Computed values

KDyP₄O₁₂ [C2/c] | r²SCAN | volume per atom 13.0 A^3/atom; vs experiment: volume 13.05 Å³/atom (diffraction)
TlScI₄ [C2/m] | r2SCAN+rVV10 | volume per atom 39.8 A^3/atom
Ca₂Ir₂InGa₃ [Cm] | r²SCAN | volume per atom 20.0 A^3/atom
TaRhPdPt [I-4m2] | r²SCAN | volume per atom 15.1 A^3/atom
Sr₃Pd₂Ga₉ [Immm] | r²SCAN | volume per atom 20.1 A^3/atom
LaMoN₂ [P4/mmm] | r²SCAN | volume per atom 14.4 A^3/atom
PbInS₂Br [P2₁/m] | r2SCAN+rVV10 | volume per atom 28.2 A^3/atom
AgAu4Zn5 [P4/mmm] | r²SCAN | volume per atom 15.6 A^3/atom